Task: estimate the r²SCAN result for Ga5InP6 (gallium indium phosphide) in P3m1.
Answer: hole effective mass m_h* harmonically averaged over directions 0.315 m₀

Q: What does PBE give for Ga2Al3P2As3 in Imm2 (-3% biaxial strain parallel to (100))?
A: The calculated lowest direct band-gap energy E_dir is 1.247 eV.

Task: estimate the r²SCAN result for ordered Ge0.75Si0.25 in P3m1 (+0.75% biaxial strain parallel to (0001)) (remark: without LO-TO splitting).
Answer: highest phonon wavenumber at q = 0 (without LO–TO splitting) 403 cm^-1

Q: What does vdW-DF-C09 give for SnWS4 (tin tungsten sulfide) in P2/m (at p = 4 GPa)?
A: The mean atomic volume is 19 Å3/atom.

Q: What does HSE06@PBE give for 4H-SiC (relaxed from P63mc polymorph 1)?
A: The calculated band-gap energy is 3.2 eV.
In the lab, it shows a band gap of 3.23 eV (4H, indirect).

Task: estimate the PBE result for K5AuCO in R3m (remark: doubtful).
Answer: mean atomic volume 35 Å3/atom

Task: estimate the optB88-vdW result for SrZrNi4P4 (strontium zirconium nickel phosphide) in C2/m (-0.5% biaxial strain parallel to (100)).
Answer: density of states N(E) averaged over approximately E_F ± 0.2 eV 0.321 states/eV per atom

Q: What does MACE-MPA-0 (machine-learned potential) give for InGaO3 in C2/m (at 4 GPa)?
A: The mean atomic volume is 12 Å3/atom.
Measurements on InGaO3 (P63/mmc) at ambient pressure find a volume of 11.42 Å³/atom (diffraction).

Task: estimate the PW91 result for ordered Ge0.5Si0.5O2 in P21/c (ε_[010] = +0.5%, uniaxial) (remark: doubtful: the differences between the cells may be largely numerical noise or rounding).
Answer: hole effective mass m_h* harmonically averaged over directions 1.323 m₀

Q: What does PET-OMat-S (machine-learned potential) give for fluorite-type CoSi2 in Fm-3m (at 12 GPa)?
A: The mean atomic volume is 12 Å3/atom.
As measured, CoSi2 (Fm-3m) at ambient pressure has a volume of 12.87 Å³/atom (diffraction).

Q: What does PBE give for ordered W0.5Mo0.5O3 in P21/c (remark: doubtful: it includes the strain energy of another functional's geometry)?
A: The enthalpy of formation is -2.0 eV per atom.

Q: What does PBE+D3(BJ) give for ZrSSe in P3m1?
A: The arithmetic mean of the Voigt and Reuss shear moduli is 26.73 GPa, the modulus of elasticity (Hill average) is 64.94 GPa, the c11 is 123.9 GPa, the c12 is 25.18 GPa and the c13 is 9.36 GPa.

Task: estimate the HSE06 result for MgZn3O4 in R-3m.
Answer: calculated lowest direct band-gap energy E_dir 3.210 eV
In experiments on Mg0.25Zn0.75O (alloy, wurtzite, P63mc), the band gap is 3.8 eV (film, 300 K, optical absorption).

Q: What does PBEsol give for Cs2MoCl3Br3 in R3m?
A: The net spin moment is 0.2 μ_B/atom.

Task: estimate the PBE result for ScAl3O6 (scandium aluminum oxide) in R3 (ε_[0001] = +2.4%, uniaxial).
Answer: calculated lowest direct band-gap energy E_dir 5.378 eV

Q: What does PBE give for NdMnSi3 (neodymium manganese silicide) in P63/mmc?
A: The enthalpy of formation is -0.5 eV per atom.

Task: estimate the HSE06@PBE result for stishovite (SiO2) in P42/mnm (-3.6% uniaxial strain along [110], other dimensions held).
Answer: calculated lowest direct band-gap energy E_dir 7.975 eV
In the lab, unstrained SiO2 (P42/mnm) shows an optical gap of 8.75 eV (single crystal, 290 K, optical absorption threshold).

Task: estimate the PBE result for PrRhCoTl4 in Pnma.
Answer: mean atomic volume 23 Å3/atom

Q: What does r²SCAN give for ordered In0.5Al0.5N in Cm?
A: The m_e* is 0.20 m₀.

Q: What does PBE give for rock-salt NaF in Fm-3m ((111) biaxial strain, ε_∥ = +1.5%, ε_⊥ = 0)?
A: The strain energy is 1.382 meV/atom and the average of the two in-plane principal stresses (tension taken as positive) is 1.521 GPa.

Q: What does LDA give for LiScBi2O7 (lithium scandium bismuth oxide) in C2?
A: The mean atomic volume is 13 Å3/atom.

Q: What does PBE give for ordered CdS0.5Se0.5 in Cm?
A: The mean atomic volume is 28 Å3/atom.

Q: What does PBE give for Sr2TiHfO6 in P4/mmm?
A: The mean atomic volume is 13 Å3/atom.

Task: estimate the PET-OMat-S (machine-learned potential) result for ThAl4C4 (thorium aluminum carbide) in I4/m.
Answer: enthalpy of formation -0.2 eV per atom

Task: estimate the PBEsol+U result for Ba2TiSnO6 (barium titanium tin oxide) in P4/mmm (+3% biaxial strain parallel to (001)).
Answer: calculated lowest direct band-gap energy E_dir 1.429 eV

Q: What does LDA give for NiSi (nickel silicide) in P4/mmm?
A: The density of states N(E) averaged over approximately E_F ± 0.2 eV is 0.400 states/eV per atom.

Q: What does GFN1-xTB (tight binding) give for ordered Hf0.25Ti0.75O2 in C2/m (ε_[001] = +0.75%, uniaxial) (remark: doubtful)?
A: The m_e* is 1.31 m₀.

Task: estimate the PET-OMat-S (machine-learned potential) result for PdFePt3Ni3 intermetallic in P-4m2.
Answer: lowest q = 0 optical phonon frequency ν_opt (minus sign if imaginary) 87.61 cm^-1

Q: What does PBE give for rock-salt ZnO in Fm-3m (C2/c symmetry prior to optimization)?
A: The theoretical density is 6.660 g/cm^3, the mean NN distance is 2.165 Å, the lattice constant a is 4.330 Å and the smallest separation between any zinc atom and another atom is 2.165 Å.
Measurements on it find a density of 6.91 g/cm³ (rock salt) and a = 4.28 Å (rock-salt (NaCl), metastable, retained after pressure release, energy-dispersive X-ray diffraction).

Q: What does r²SCAN+D4 give for SrCaC2O6 in Pmc21 (+1.5% biaxial strain parallel to (001)) (remark: doubtful)?
A: The hole effective mass m_h* harmonically averaged over directions is 3.805 m₀.

Task: estimate the PBE result for ordered InSb0.5As0.5 in P-4m2 (remark: without LO-TO splitting).
Answer: highest phonon wavenumber at q = 0 (without LO–TO splitting) 186 cm^-1

Q: What does PET-MAD-S 1.6 (machine-learned potential) give for ZrTaCSi in R3m (at 9 GPa)?
A: The mean atomic volume is 14 Å3/atom.